Calculated properties

At the DFT-PBEsol level, ZrC (space group P6_3/mmc, No. 194) shows a calculated band gap of 0.0 eV.
According to DFT-r2SCAN, ordered Ge0.5Si0.5O2(100) (space group P2_1, No. 4) (film 4.3 angstroms in thickness) has an ionization potential of 8.7 eV.
At the PBE+D3(BJ) level, a sheet of WMoSe4 (space group C2/m) (1 layer) shows a cleavage energy of 0.6 J/m².
At the MACE-MPA-0 (machine-learned potential) level, the neutral point defect In_{Sb} (next to 3 Al and 1 In) in In2AlSb2As (space group P3m1, No. 156) (24-atom supercell, referenced to the pure elements) shows a formation energy of 1.2 eV.
According to DFT-PBEsol, zinc-blende InSb(110) (film 18.4 angstroms in thickness) has an ionization potential of 4.5 eV. As measured, it has an ionisation energy of 4.77 eV (single crystal, (110) face, photoelectric threshold).
According to DFT-r2SCAN, the (11-20) surface of Fe3Ge2 (space group P-6m2) (7.9 Å film) has a density of states within about 0.2 eV of the Fermi level of 0.672 states/eV per atom, a spin polarisation near the Fermi level of -33.71 % and a largest spin moment on one atom of 2.732 μB.
At the rSCAN level, the (100) surface of Zn3SSe2 (space group Cmc21) (17.6 Å film) (remark: doubtful: it includes the strain energy of another functional's geometry) shows a surface energy of 0.4 J/m².
At the DFT-PBEsol level, RuNi(10-10) (space group R-3m, No. 166) (film 6.1 angstroms in thickness) (remark: doubtful: it includes the strain energy of another functional's geometry) shows a surface energy of 2.9 J/m².
According to PBE0@PBE, Rb2CO3(10-11) (space group P6_3/mcm, No. 193) (film 6.1 angstroms in thickness) has an ionization potential of 4.9 eV.
At the DFT-r2SCAN level, V(110) (space group Im-3m, No. 229) (film 6.3 angstroms in thickness) shows a calculated band gap of 0.0 eV. As measured, bulk V (Im-3m) has a band gap of 0 eV (a metal, no gap).
According to DFT-PBEsol, ordered Ge0.25Si0.75 (space group Imm2, No. 44) has a lattice constant a of 3.869 Å, a lattice constant b of 12.76 Å, a lattice constant c of 6.685 Å, a density of 3.157 g/cm³, a mean distance to the nearest neighbour of 2.362 Å and a shortest distance between two atoms other than H of 2.353 Å.
According to PET-OMat-S (machine-learned potential), the point defect Hf_{Ti} in TiS (space group P-6m2, No. 187) (1 out of 18) has a substitution energy of 0.1 eV.
According to DFT-PBE, Ag5In3(11-20) (space group P-3m1, No. 164) (film 7.8 angstroms in thickness) has a surface energy of 0.5 J/m².
According to SevenNet-l3i5 (machine-learned potential), a neutral Se-on-Nb antisite in NbMoSe4 (space group P-6m2) (24-atom cell, from the pure elements) (remark: doubtful: it includes the strain energy of another functional's geometry) has a formation energy of 4.3 eV.
At the DFT-PBE level, normal spinel Mg2SnO4 (space group Fd-3m) shows a density of 4.712 g/cm³, a mean distance to the nearest neighbour of 2.024 Å, a lattice constant a of 8.672 Å and a mean distance from Mg to its 6 nearest neighbours of 2.104 Å. In experiments on it, the density is 4.74 g/cm³ and a = 8.597 Å (spinel).
At the SevenNet-0 (machine-learned potential) level, Co4HfZrSi4 (space group Cmmm) shows a transverse speed of sound in a polycrystal of 2.702 km/s and an elastic Debye temperature of 380.3 K.
According to MACE-MPA-0 (machine-learned potential), TiHfCN(11-20) (space group R-3m, No. 166) (film 7.8 angstroms in thickness) has a surface energy of 2.9 J/m².
At the r2SCAN+D3(BJ) level, W3MoS4Te2Se2 (space group Pm, No. 6) shows a volume of 20 Å³ per atom.
At the DFT (LDA) level, a sheet of MnPS3 (space group C2/m, No. 12) (2-layer slab) (remark: not the ground state) shows a net magnetic moment of 1.0 μB per atom.
At the DFT-r2SCAN level, the point defect Ni_{Co} (site 2 of 2) in TaMoCo6 (space group P-6m2, No. 187) (1 out of 18) shows a density of states within about 0.4 eV of the Fermi level of 0.629 states/eV per atom, a spin polarisation near the Fermi level of -12.17 %, a net spin moment of the cell of 7.902 μB and a largest spin moment on one atom of 0.778 μB.
At the DFT (LDA) level, NiAs-type CrTe(11-20) (space group P6_3/mmc, No. 194) (film 6.1 angstroms in thickness) shows a density of states within about 0.4 eV of the Fermi level of 0.673 states/eV per atom, a spin polarisation near the Fermi level of 25.62 % and a largest spin moment on one atom of 3.306 μB.
At the DFT-PBE level, ordered Cd0.5Zn0.5O(010) (space group Pmn2_1, No. 31) (film 12.2 angstroms in thickness) (remark: doubtful: it includes the strain energy of another functional's geometry) shows a surface energy of 1.9 J/m².
At the DFT-PBE level, InAl2P3(11-20) (space group P3m1, No. 156) (film 4.0 angstroms in thickness) (remark: doubtful: it includes the strain energy of another functional's geometry) shows a surface energy of 0.6 J/m².
At the PET-MAD-S 1.6 (machine-learned potential) level, WMoC(11-20) (space group P3m1, No. 156) (film 4.6 angstroms in thickness) shows a surface energy of 3.4 J/m².